Computed values

Measurements on TlNi2S2 (I4/mmm) find a volume of 18.36 Å³/atom (diffraction). r²SCAN predicts that TlNi$_{2}$S$_{2}$ (space group I4/mmm, tetragonal) has a V/N of 18 Å^3/atom. r²SCAN+U gives CuMg$_{6}$MnO$_{8}$ (space group P4/mmm, tetragonal) a V/N of 10 Å^3/atom. r²SCAN gives Nd$_{4}$Si$_{2}$O$_{7}$S$_{3}$ (space group I4$_{1}$/amd, tetragonal) a V/N of 16 Å^3/atom. r²SCAN+rVV10 gives C40H26Br2 (space group C2) a V/N of 10 Å^3/atom.